Formula; Space group; Method; Volume [Å³/atom]; lab value
Ir2KSb2; I4/mmm; r²SCAN+rVV10; 24.7; -
MnCoSm2O6; P21/c; r²SCAN+U; 11.4; -
W3TiP4; Pm; PBEsol; 14.4; -
Pb7SeBr12; R-3; r²SCAN+rVV10; 36.6; -
CdCu2GeTe2S2; Pmn21; r2SCAN; 23.9; -
Li2CsBS3; Pnma; HSE06+D3; 21.6; volume = 23.10 Å³/atom (diffraction)
In3Sc5; P63/mcm; r2SCAN; 23.9; -
CuAlSiO4; R3c; r2SCAN; 16.0; -
UCuBa2O6; I4/m; r²SCAN+U; 14.9; -
CdMg4Se5; Cmc21; r²SCAN+rVV10; 26.5; -
IrBa2O3; Immm; r2SCAN; 17.4; -
LaCrTeO6; P-31c; r²SCAN+U; 13.4; -
Ir2Ge3; R-3c; r2SCAN; 18.0; -
Ru2Gd5O12; C2/m; r2SCAN; 13.6; -
MoZrO5; C2/c; HSE06; 17.4; -
MgCu2SiSe3S; Cm; HSE06; 21.4; -
InRbTe2; I4/mcm; HSE06+D3; 33.7; -
ScBiO4; I41md; r²SCAN+rVV10; 12.8; -
Ir2LaGe2; P4/nmm; r2SCAN; 18.7; -
NiMgF6; R-3; r2SCAN; 11.0; -
TaCuAg2Te4; P-42m; r2SCAN; 31.0; -
C-type lutetium(III) oxide; -; HSE06; 14.0; volume = 14.04 Å³/atom (diffraction)
WTaAgO6; Pna21; HSE06; 15.4; -
OsAs4; C2221; r2SCAN; 19.0; -